NiAs-type VS was studied in SCAN, where its formation energy equals -0.98 eV per atom. In the lab, it shows a formation enthalpy of -188 kJ/mol (B8, 298 K).
Cd2SSe (P4/mmm) (+0.8% uniaxial strain along [001]) was studied in PBEsol (remark: without LO-TO splitting), where its highest optical phonon frequency at Γ equals 193 cm⁻¹.
Within r2SCAN, MnScCaO₄ (P2₁2₁2₁) is found to have a maximum local spin moment of 3.680 μB.
Within optB88-vdW, NbZr₂N₃ (Immm) (+2.4% biaxial strain parallel to (001)) is found to have an electronic density of states near the Fermi level (within about 0.2 eV) of 0.379 states/eV per atom.
Within PBE, TiNiF₆ (Fm3̄m) is found to have a cell volume per atom of 14.7 Å³/atom.
Zr₃HfO₈ (P4̄m2) (+1.5% biaxial strain parallel to (001)) was studied in GW (G0W0@PBE), where its calculated bandgap equals 5.31 eV.
Pd (Fm3̄m) was studied in PBE, where its cell volume per atom equals 15.3 Å³/atom. Experiment gives Pd (Fm-3m) a volume of 14.75 Å³/atom (diffraction).
Sn₃Cu₅Pd₄ (P3m1) was studied in LDA, where its electronic density of states near the Fermi level (within about 0.4 eV) equals 0.333 states/eV per atom.